DFT results

| Crystal | Symmetry | Case | Method | Remark | Result | observed |
|---|---|---|---|---|---|---|
| ordered SnSe0.5Te1.5 | P-6m2 | with the lattice vectors of Mo2SeTe3 | LDA | - | density of states within about 0.4 eV of the Fermi level 0.632 states/eV per atom | - |
| Sn2HgSe3 | P-3m1 | - | PBE | - | density of states within about 0.4 eV of the Fermi level 0.500 states/eV per atom | - |
| Pt2Sb2SnTe6 | R3m | -1% isotropic strain within the (0001) plane | r²SCAN+rVV10 | - | density of states within about 0.4 eV of the Fermi level 0.440 states/eV per atom | - |
| N6Nb5V | P-6m2 | ε_biax = +2% in the (11-20) plane, all other strains zero | PBE | - | density of states within about 0.4 eV of the Fermi level 0.289 states/eV per atom; energy relative to the unstrained cell 18.30 meV/atom; mean in-plane stress, positive in tension 13.72 GPa | - |
| RuNiAl2 | P4mm | +1% uniaxial strain along [001] | PBE | - | density of states within about 0.4 eV of the Fermi level 0.474 states/eV per atom; energy relative to the unstrained cell 0.950 meV/atom; uniaxial stress, positive in tension 2.359 GPa | - |
| CoCu2Se4Sn | Fmm2 | sheared by +2.25% between the [100] and [010] axes | WC | - | density of states within about 0.4 eV of the Fermi level 0.501 states/eV per atom; largest spin moment on one atom 1.745 μB | - |
| C2MoSi | Amm2 | Pm atomic arrangement with 67% mixed pairs | PBE | - | density of states within about 0.4 eV of the Fermi level 0.654 states/eV per atom; energy relative to the R3m order 132.1 meV/atom | - |
| SbSe2Te2V | P2/m | - | PBE+D3(BJ) | - | density of states within about 0.4 eV of the Fermi level 0.479 states/eV per atom; largest spin moment on one atom 1.243 μB | - |
| NbS4Te4W3 | P3m1 | ε_biax = +2.4% in the (0001) plane, all other strains zero | PBE+D3(BJ) | doubtful | density of states within about 0.4 eV of the Fermi level 0.242 states/eV per atom | - |
| Bi2Rh | P21/c | +3% isotropic strain within the (001) plane | LAK | - | density of states within about 0.4 eV of the Fermi level 0.329 states/eV per atom | - |
| Cd5Co5Sr2 | P-6m2 | with the lattice vectors of Sr2Pt5Cd5 | PBE | doubtful | density of states within about 0.4 eV of the Fermi level 0.919 states/eV per atom | - |
| MoSi8TaW2 | P2/m | - | LDA | - | density of states within about 0.4 eV of the Fermi level 0.236 states/eV per atom | - |
| Hf2ZrNbO8 | P-4m2 | +0.75% uniaxial strain along [110] | PBE | doubtful: the average over energy may be far from the value at the Fermi level itself, and can even change the other way | density of states within about 0.4 eV of the Fermi level 0.261 states/eV per atom | - |
| BiGa3GeTe7 | P3m1 | ε_biax = +1.5% in the (0001) plane, all other strains zero | r²SCAN+rVV10 | doubtful: the average over energy may be far from the value at the Fermi level itself, and can even change the other way | density of states within about 0.4 eV of the Fermi level 0.289 states/eV per atom | - |
| AsIMo | Pnma | - | PBE+D3(BJ) | - | density of states within about 0.4 eV of the Fermi level 0.607 states/eV per atom | - |
| L10 CoPt | P4/mmm | ferromagnetic | r2SCAN | - | density of states within about 0.4 eV of the Fermi level 0.862 states/eV per atom; spin polarisation near the Fermi level -64.91 %; largest spin moment on one atom 2.160 μB | CoPt (P4/mmm): ordered moment = 1.7 μB (for Co, on a powder) |
| Ta5TiC6 | Cmmm | +1.5% uniaxial strain along [100] | PBEsol | doubtful | density of states within about 0.4 eV of the Fermi level 0.308 states/eV per atom | - |
| Ta3V8W | R3m | +2.4% biaxial strain in the (0001) plane | PBE | - | density of states within about 0.4 eV of the Fermi level 0.840 states/eV per atom; energy relative to the unstrained cell 12.41 meV/atom; mean in-plane stress, positive in tension 5.927 GPa | - |
| Co3Nb2Ni | P63/mmc | - | rSCAN | - | density of states within about 0.4 eV of the Fermi level 1.417 states/eV per atom | - |
| BiPd | Cmc21 | +1.5% uniaxial strain along [100] | RPBE | - | density of states within about 0.4 eV of the Fermi level 0.470 states/eV per atom | - |
| TiCo2 | P63/mmc | - | PBEsol | - | density of states within about 0.4 eV of the Fermi level 1.353 states/eV per atom; spin polarisation near the Fermi level -13.93 %; largest spin moment on one atom 0.720 μB | - |
| NiCo3Si8 | Cmmm | - | WC | - | density of states within about 0.4 eV of the Fermi level 0.272 states/eV per atom | - |
| Al8Ir2NiRh | C222 | - | PBE | - | density of states within about 0.4 eV of the Fermi level 0.435 states/eV per atom | - |
| MoS4Ta | C2/m | [010] axis strained uniaxially by +1.5% | PBE+D3(BJ) | doubtful | density of states within about 0.4 eV of the Fermi level 0.425 states/eV per atom | - |